First-principles data

lanthanum yttrium oxide La₂Y₂O [P4/mmm] / HSE06 / theoretical energy band gap: 0.00 eV
magnesium copper tin selenide MgCu₂SnSe₄ [I4̄] / r2SCAN / unit-cell parameter a: 5.754 Å / lattice parameter c: 11.60 Å / density: 5.068 g cm⁻³ / mean nearest-neighbour distance: 2.458 Å / shortest Cu–neighbor distance in the first coordination shell: 2.416 Å / first-shell Cu bond distance (max.): 2.430 Å [observed: MgCu2SnSe4 (tetragonal, I-42m): density 5.197 g/cm³ (X-ray density)]
zinc-blende BeSe [F4̄3m], under biaxial strain of +1% in the (001) plane / GFN1-xTB (tight binding) / strain energy E_s: 1.766 meV/atom / average in-plane stress (tensile positive): 1.627 GPa
Ge₃Si₇ [Imm2], uniaxial strain ε = -0.5% along [010] / SevenNet-l3i5 (machine-learned potential) / lowest zone-centre optic mode frequency (negative when imaginary): 74.28 cm^-1
strontium iridium gallium silicide Sr₂Ir₂GaSi [P4mm] / r2SCAN / density: 7.825 g cm⁻³ / mean nearest-neighbour distance: 2.683 Å / unit-cell parameter a: 4.242 Å / lattice parameter c: 7.754 Å / average Si-site bond length (4 nearest neighbors): 2.392 Å
vanadium chromium boride VCrB [Ima2] / LAK (remark: doubtful: it includes the strain energy of another functional's geometry) / alloy formation enthalpy from the I4/mcm parent compounds Cr₂B and V₂B: -14.47 meV/atom
Ti₃Cu₂Al intermetallic [P4/mmm] / PBEsol / N(E) within ~0.2 eV of E_F: 1.012 states/eV per atom / isotropic shear modulus μ (Hill approximation): 55.12 GPa / polycrystalline Young's modulus (Hill): 145.4 GPa / C11: 166.7 GPa / C12: 107.5 GPa / C13: 118.0 GPa
Rb3YCl6 [R-3], on the lattice of Rb3LaCl6 / HSE06 / lowest zone-centre optic mode frequency (negative when imaginary): 47.53 cm^-1
Rb₂TiCl₄Br₂ [I4/mmm], under biaxial strain of +1.6% in the (001) plane / PBEsol / V/N: 29.0 Å^3/atom
zinc indium selenide ZnIn₂Se₄ [P4̄2m] / LDA / effective mass of electrons: 0.09 m₀
barium ruthenium aluminum oxide Ba₂RuAlO₆ [Fm3̄m], [110], [001] shear strain component = +3% / HSE06 (remark: not the ground state; without LO-TO splitting) / highest optical phonon frequency at Γ: 750 cm^-1
mercury zinc telluride Hg₃ZnTe₄ [Pm], uniaxial strain ε = -2.4% along [100] / Stillinger-Weber (force field) / strain energy E_s: 2.853 meV/atom / uniaxial stress σ (positive in tension): -1.146 GPa
marshite (CuI), at a pressure of 2 GPa / LDA (remark: without LO-TO splitting) / highest optical phonon frequency at Γ: 169 cm^-1 [observed: CuI (zinc blende (gamma), F-43m) at ambient pressure: highest zone-centre phonon 133.3 cm⁻¹ (single crystal, 10 K, first-order Raman scattering)]
magnesium cadmium sulfide MgCdS₂ [P4/mmm], in the MgCdSe₂ lattice / HSEsol / theoretical E_g (direct): 1.944 eV
SiGe [P2₁], uniaxial strain ε = -2% along [100] / MGGAC / theoretical energy band gap: 1.59 eV [observed: Si0.5Ge0.5 (alloy, amorphous): optical gap 1.45 eV (film, hydrogenated a-Si,Ge:H, about 50 at.% Ge, glow discharge, Tauc plot)]
Ti5Te [Cmmm], at 12 GPa / PBEsol / lowest zone-centre optic mode frequency (negative when imaginary): -77.13 cm^-1
Al7N3Sb4 [R3] / v2-sregTM / reciprocal of the direction-averaged inverse hole effective mass: 0.915 m₀
LiSO₃F [C2/m], under biaxial strain of -1.5% in the (001) plane / CHGNet 0.3.0+D3(BJ) (machine-learned potential) / V/N: 12.0 Å^3/atom [observed: unstrained LiSO3F (C2/m): volume 13.50 Å³/atom (diffraction)]
magnesium cadmium cobalt oxide MgCdCo₂O₄ [R3m] / HSE06 (remark: not the ground state) / net spin moment: 0.75 Bohr magnetons per atom
CdRhNiSn intermetallic [F4̄3m] / HISS / C44: 62.62 GPa / Hill-averaged Poisson ratio: 0.435
Nb₂CP₂ [C2/m] / LDA / E_f: -0.62 eV/atom
aluminum selenide AlSe [Fm3̄m] / r²SCAN+SOC / N(E) within ~0.2 eV of E_F: 0.433 states/eV per atom / mean Fermi velocity ⟨v_F⟩: 8.680 10⁵ m/s
LiCd2AlS4 [I-42m] / PBEsol / effective mass of electrons: 0.23 m₀
Nb2VCu [Ama2] / HSE06 / N(E) within ~0.2 eV of E_F: 0.598 states/eV per atom / near-E_F spin polarization: 21.16 % / largest atomic spin magnetic moment: 1.565 Bohr magnetons